{"formula": "γ′-tetracobalt nitride", "case": "substitutional Cd on the Co site (14-fold site), 6.25% Cd-doped", "xc": "HSE06", "DOS within ~0.4 eV of E_F [states/eV per atom]": 0.200, "spin polarization ratio near the Fermi energy [%]": -42.98, "total spin moment per cell [μ_B]": 26.74, "max. atomic spin moment m_s [μ_B]": 1.953}
{"formula": "SnBr2", "sg": "Pnma", "xc": "r²SCAN+rVV10", "cell length a [Å]": 8.574, "cell parameter along the b axis [Å]": 4.186, "cell length c [Å]": 10.44, "experimental value": "a = 8.394, b = 4.237, c = 10.525 Å (X-ray powder diffraction, on the paper's own axes)"}
{"formula": "monoclinic Zr2TiSnS8", "sg": "P2/m, No. 10", "xc": "r²SCAN+D3(BJ)", "cell length a [Å]": 6.302, "cell parameter along the b axis [Å]": 3.603, "cell length c [Å]": 11.62}
{"formula": "rhombohedral InGa2P3", "sg": "R3, No. 146", "case": "neutral P antisite on the Ga site (site 1 of 2), 24-atom supercell, referenced to the pure elements", "xc": "r2SCAN", "defect formation enthalpy ΔH_f [eV]": 2.63}
{"formula": "orthorhombic ordered Ge0.25Si0.75", "sg": "Cmcm, No. 63", "case": "neutral vacancy on the Ge sublattice, +2.4% biaxial strain in the (010) plane, 32-atom supercell", "xc": "PBEsol", "average outward displacement of the defect's nearest neighbors [Å]": -0.151, "largest displacement of a host atom [Å]": 0.197}
{"formula": "trigonal U2PN2", "sg": "P-3m1, No. 164", "case": "(10-11) surface, 5.8-Å-thick slab", "xc": "PBEsol", "E_vac − E_F [eV]": 2.27}
{"formula": "InAl2PSb2", "sg": "P3m1", "case": "(11-20) surface, 10.7 Å film", "xc": "r²SCAN+SOC", "electron affinity [eV]": 4.14}
{"formula": "orthorhombic Ba3Ag5", "sg": "Cmcm, No. 63", "case": "(0 1 0) surface, 11.6-Å-thick slab", "xc": "MACE-MPA-0 (machine-learned potential)", "γ_surf [J m⁻²]": 0.36}